Computed values

1. intermetallic Ru₃Ga [No. 194]: PBEsol V/N 14 Å³/atom
2. L12 HfAl3 [Pm-3m], (111) surface, 21.1 Å film: PBEsol theoretical E_gap 0.0 eV; vs lab value: bulk HfAl3 (I4/mmm): band gap = 0 eV (metallic, no gap)
3. InGaPAs [R3m], (11-20) surface, 8.3 Å film: PBEsol+D3(BJ) ionization energy 5.1 eV
4. magnesium zinc oxide (Mg₅Zn₂O₇) [No. 166], Li at the Mg position (site 2 of 3), 6.67% Li-doped: PBEsol (remark: doubtful: the moment doesn't fit the electron count, so bands are partly filled on this k-mesh) total spin magnetic moment of the cell 0.836 μ_B, highest spin magnetic moment among all atomic sites 0.116 μ_B
5. zirconium titanium nitride (ZrTi₂N₃) [No. 71]: PBE Ti–neighbour distance averaged over the 6 closest atoms 2.174 Å
6. indium gallium aluminum oxide (InGaAl₂O₆) [No. 146]: PBEsol second-order elastic constant C44 68.80 GPa, largest normal-mode wavenumber at the simulation cell's Brillouin-zone center 690.2 cm⁻¹, mixing enthalpy with respect to R3 GaAlO₃ and R3 InAlO₃ 3.212 meV/atom
7. KAuCl4 [P21/c], neutral Cl vacancy (site 2 of 4), 24-atom cell: PBE average outward relaxation of the first-neighbor shell around the defect 0.004 Å, largest atomic shift in the host crystal 0.315 Å
8. In₄PAs₃ [No. 156], neutral As antisite on the P site, 32-atom supercell, referenced to the pure elements: MACE-MPA-0 (machine-learned potential) formation energy E_f -0.1 eV
9. ZrHfTiGeO8 [Pm]: r2SCAN directionally averaged hole effective mass (harmonic mean) 3.071 m_e, mixing enthalpy with respect to Pm ZrTi₂GeO₈ and Pm ZrHf₂GeO₈ 7.327 meV/atom
10. cobalt nickel boride (CoNiB₂) [No. 38], neutral vacant B site (site 1 of 2), 24-atom supercell, referenced to the pure elements: MACE-MPA-0 (machine-learned potential) formation energy E_f 0.5 eV
11. B1 potassium fluoride, (110) surface, t_film = 15.0 Å: PBEsol average nearest-neighbor distance ⟨dNN⟩ 2.592 Å, height difference between the highest and lowest nuclei in the film 12.97 Å, shortest interatomic distance 2.546 Å
12. TiSn2S3Se3 [R3], sheet, 3 layers: r²SCAN+D3(BJ) theoretical minimum vertical band gap 0.645 eV
13. Al₂PSb [No. 160], (112̄0) surface, t_film = 4.1 Å: HSE06@PBE theoretical E_gap 2.5 eV
14. HfSSe [No. 164], sheet, 4 monolayers: PBE+D3(BJ) theoretical minimum vertical band gap 1.523 eV
15. demicheleite-(Cl) (BiSCl) [Pnma], Sb substituting for S, 1 in 8: PBE+D3 theoretical largest spacing between adjacent energy levels near the Fermi level 0.859 eV, theoretical electronic gap between occupied and empty levels 0.116 eV; vs lab value: undoped BiSCl (SbSI type, Pnma): band gap = 1.89 eV
16. Ca₂Cd₆SiGe [No. 99]: PBEsol density 6.245 g/cm^3, average nearest-neighbor distance ⟨dNN⟩ 2.760 Å, cell length a 6.169 Å, c 5.976 Å, Si–neighbour distance averaged over the 5 closest atoms 2.662 Å, Ge–neighbour distance averaged over the 5 closest atoms 2.715 Å
17. SnGeSe₂ [No. 11], sheet, 2 monolayers: GLLB-SC theoretical minimum vertical band gap 1.448 eV
18. Mo6PtAl [Pm-3], neutral Al-on-Pt antisite, 32-atom cell: LAK average DOS within approximately ±0.4 eV of the Fermi level 0.623 states/eV per atom
19. PbMnCl₂I₂ [No. 10], sheet, 2 monolayers: r2SCAN ionization energy 6.4 eV
20. HfZrSO3 [Amm2]: PBE (remark: doubtful) average electron effective mass 0.47 m_e
21. BiSbI₆ [No. 146], sheet, 3 monolayers: PBE+D3(BJ) electron affinity 3.9 eV
22. zincblende SiGe, (110) surface, 4.0-Å-thick slab passivated with hydrogen: HSE06 ionization energy 5.5 eV
23. titanium dioxide [No. 137]: r2SCAN V/N 10 Å³/atom; vs lab value: TiO2 (P42/mnm): volume = 10.39 Å³/atom (diffraction)
24. GeSi3C3Sn [Cm]: PET-MAD-S 1.6 (machine-learned potential) V/N 14 Å³/atom